Computed values

## β-GaSe (space group P63/mmc)
HSE results
computed minimum direct band gap: 1.88 eV
experiment: smallest direct gap 1.97 eV (powder, diffuse reflectance)

## HfTi2O (space group Cmmm, #65)
r²SCAN results
bulk elastic modulus: 161 GPa